Simulation summary

| Formula | Space group | Case | expt. | Functional | Remark | Result |
|---|---|---|---|---|---|---|
| AuCrGeSe3 | Cmcm, #63 | - | - | r2SCAN | - | field gradient Vzz (Au) -35.8 ×10²¹ V/m²; field gradient's asymmetry (Au) 0.12; quadrupole coupling size (Au) 473 MHz; highest NQR line (Au) 237 MHz |
| C2/c Y2GeO5 (20-1) covered by I4_1md NbAs (001) | - | - | - | r²SCAN+rVV10 | this method failed a lab check: work of separation | work of separation 0.56 J/m² |
| Rb2AgF5 | P4/mmm, #123 | - | - | r2SCAN | - | energy above hull 18 meV/atom |
| Sr5Ru4O15 | P-3c1 | - | - | r2SCAN | - | magnon bandwidth 81 meV; slowest magnon speed 18 km/s |
| Cs6Co3Br14 | P1 | - | - | r²SCAN+U+rVV10 | - | net moment 0.3 μB/atom |
| ReP3 | Pnma, #62 | - | - | HSE06+SOC | - | undoped conductivity over relaxation time (300 K) 0.00060 ×10¹⁸ per Ω m s; undoped conductivity over relaxation time (600 K) 0.073 ×10¹⁸ per Ω m s; undoped conductivity over relaxation time (900 K) 0.51 ×10¹⁸ per Ω m s |
| Rb8Au3OBr3 | R-3m, #166 | 197Au Mössbauer spectroscopy | - | r²SCAN+rVV10 | - | quadrupole splitting (Au) -0.33 mm/s; field gradient Vzz (Au) -2.74 ×10²¹ V/m²; field gradient's asymmetry (Au) 0.92 |
| VMoCo6 | P4/mmm, #123 | - | - | r2SCAN | - | Curie temperature 283 K; spin wave stiffness 195 meV Å²; exchange stiffness 2.4 pJ/m |
| La2Ni3AuSi4 | P-4m2 | - | - | r2SCAN | - | field gradient Vzz (Au) -7.70 ×10²¹ V/m²; field gradient's asymmetry (Au) 0.00 |
| La8Co3Ir | Cm, #8 | 193Ir Mössbauer spectroscopy | - | r2SCAN | - | quadrupole splitting (Ir) 1.43 mm/s; field gradient Vzz (Ir) 9.21 ×10²¹ V/m²; field gradient's asymmetry (Ir) 0.18 |
| γ-BiB3O6 | P2_1/c, #14 | Ge(B) defect, Wyckoff position 4e (0.32, 0.66, 0.79), at the chemical potential limit most favorable to the defect | - | r²SCAN with HSE06 band edges | - | formation energy with Fermi level at valence band top (charge +1) -1.23 eV |
| AgPO3 | P2_1/c, #14 | Ca(Ag) defect, in the growth environment that most promotes this defect | - | r²SCAN with HSE06 band edges | - | formation energy with Fermi level at valence band top (charge +1) -0.30 eV |
| Fe(O2)F2 | P-1 | - | - | r²SCAN+U+rVV10 | - | electron mass (along b) 4.7 m_e |
| Hf3NiIr2Ga2Al | Amm2 | - | - | r2SCAN | - | quadrupole coupling size (Ir) 845 MHz; highest NQR line (Ir) 425 MHz |
| hP12-WB2 | - | - | linear thermal expansion coefficient 4.2 10⁻⁶/K (along c, 300 K, high-temperature X-ray powder diffraction) | r2SCAN | - | mean linear thermal expansion at 300 K 4.8 ppm/K; mean linear thermal expansion from 300 to 1000 K 6.3 ppm/K; fully quasi harmonic thermal expansion at 300 K 4.9 ppm/K; mean Gruneisen parameter at 300 K 1.59; thermal pressure at 300 K 4.7 MPa/K; zero point swelling 0.71 % of volume |
| Rb4RhO4 | I4/m, #87 | - | - | r²SCAN+SOC | - | magnetic anisotropy constant 0.93 MJ/m³; magnetic anisotropy energy 1.1 meV per magnetic atom |